Simulation summary

Calculations on Ti4O3N (space group No. 221) with DFT-r2SCAN yield a maximum on-site magnetic moment of 0.71 Bohr magnetons, a magnetization of 0.04 T and an absolute spin polarisation at the Fermi level of 1 %.
With DFT-r2SCAN, we obtain for K2Ca4Si8O21 (space group No. 2) an E_form of -3.11 eV atom⁻¹.
With DFT-r2SCAN, we obtain for Cs2Li2SiO4 (space group No. 2) an E_form of -2.37 eV atom⁻¹.
With DFT-HSE06, we obtain for LiFe2I6 (space group No. 15) a calculated lowest direct bandgap of 2.03 eV.
With r2SCAN+DMFT at 600 K with a fixed double counting, paramagnetic, we obtain for Ni3PtSi4 (space group No. 11) a DMFT bandgap Eg in the PM phase of 0.0 eV, a ratio of the DMFT effective mass to the band mass of 1.09, a linear specific-heat coefficient γ (DMFT, per f.u.) of 4.9 mJ/(mol K²), a largest DMFT instantaneous local moment m_inst along the spin quantisation axis of 0.95 Bohr magnetons and a largest PM-state long-lived site magnetic moment along one axis calculated with DMFT of 0.04 Bohr magnetons.
Calculations on AlSiTe (space group No. 166) with HSE06, on optB86b-vdW's cells yield a ΔEg^HSE06 (in-plane strain ε = +1%) of 3.0 meV.
With DFT (HSE06), we obtain for PtVO4 (space group No. 109) a HSE06 starting-point band gap for G0W0 of 2.03 eV.
Calculations on Fe4Ti2O9 (space group No. 1) with r2SCAN+U (remark: the magnetic order is undecided) yield a maximum on-site magnetic moment of 3.92 Bohr magnetons, a magnetization of 0.59 T and an energy gain of the FM state over the most stable alternative spin configuration of -97 meV per magnetic atom.
Calculations on Ga2SiS (space group No. 122) with AFQMC on cohesion (against r2SCAN) yield an AFQMC correction to the cohesive energy of 0.09 eV atom⁻¹.
Calculations on Zr3Al3C5 (space group P63/mmc) with DFT-r2SCAN yield a mean atomic volume of 12.2 Å³/atom.
With DFT-r2SCAN, we obtain for Pr3Co3Ga (space group No. 63) a mean atomic volume of 21.4 Å³/atom.
Calculations on K6MnS4 (space group No. 186) with DFT-r2SCAN yield a G-modulus of 12 GPa and a Young's modulus (Y) of 32 GPa.
With DFT-r2SCAN, we obtain for Ba3ScB9O18 (space group No. 176) a theoretical density of 3.83 g/cm³, an E_hull (compound itself excluded from the hull) of 1 meV atom⁻¹ and an atomisation energy per atom of 6.70 eV atom⁻¹.
With DFT-r2SCAN, we obtain for Na4Ti5O12 (space group P-3) a magnetic moment per atom of 0.00 μB/atom.
With DFT-r2SCAN, we obtain for MnRhBe2 (space group No. 225) a magnetic moment per atom of 0.83 μB/atom.
Calculations on Cs2MnF5 (space group No. 123) with r2SCAN+U yield a G-modulus of 13 GPa and a Young's modulus (Y) of 33 GPa.
With DFT-r2SCAN, we obtain for the (332) face of Ti2Si (space group No. 140) a specific surface energy of 2.40 J m⁻².
With the RPA on the volume (on r2SCAN's orbitals), we obtain for AgMgGaSe3 (space group No. 8) a V_RPA of 25.16 Å³/atom.
In the lab, GaS (3-layer polytype, R-3m) shows a band gap of 2.55 eV (film, room-temperature photoluminescence). With DFT-HSE06, we obtain for GaS (space group R-3m) a calculated band-gap energy of 2.41 eV.
Calculations on NbAsTe (space group Immm) with the RPA on the bulk modulus (on r2SCAN's orbitals) yield a B_RPA of 96.2 GPa.
Calculations on Mg3Te2Se (space group No. 9) with DFT-HSE06 yield a calculated band-gap energy of 3.15 eV.
Calculations on zircon (ZrSiO4) with derived from r2SCAN and from AFQMC on cohesion (with the RPA's size correction) yield an E_coh/V (AFQMC) of 0.6504 eV/Å³.
Calculations on AlZr4N3 (space group P63/mmc) with DFT-r2SCAN yield a theoretical density of 6.34 g/cm³, an E_hull (compound itself excluded from the hull) of 22 meV atom⁻¹, an atomisation energy per atom of 6.67 eV atom⁻¹ and an electronic DOS g(EF) of 0.24 per eV per atom.
With diffusion Monte Carlo on cohesion (with LDA's fixed nodes, against r2SCAN), we obtain for KMgBr3 (space group Pnma) a cohesive energy correction ΔE_coh from diffusion quantum Monte Carlo of 0.08 eV atom⁻¹.
Calculations on Ta3SiC (space group Pnma) with DFT-r2SCAN yield an E_form of -0.62 eV atom⁻¹.
With DFT-r2SCAN, we obtain for Hf3C2Sb (space group P63/mmc) a mean atomic volume of 15.7 Å³/atom.
Calculations on Li3PaS4 (space group P2/c) with DFT-r2SCAN yield a mean atomic volume of 19.4 Å³/atom.
Calculations on PbSb2O6 (space group P-31m) with AFQMC on cohesion (against r2SCAN) yield an AFQMC correction to the cohesive energy of 0.03 eV atom⁻¹.
With DFT-PBEsol, we obtain for Ti3Tc2Sn (space group No. 164) a mean atomic volume of 15.6 Å³/atom.
With the RPA on formation and cohesion (on r2SCAN's orbitals), we obtain for Co3Si (space group No. 194) a RPA cohesive energy of 4.43 eV atom⁻¹.
Calculations on the (130) surface of NiB (space group Cmcm) (no spin) with DFT-r2SCAN yield a specific surface energy of 1.98 J m⁻².
Calculations on TlUO3 (space group Pm-3m) with DFT-r2SCAN yield a mean atomic volume of 16.2 Å³/atom.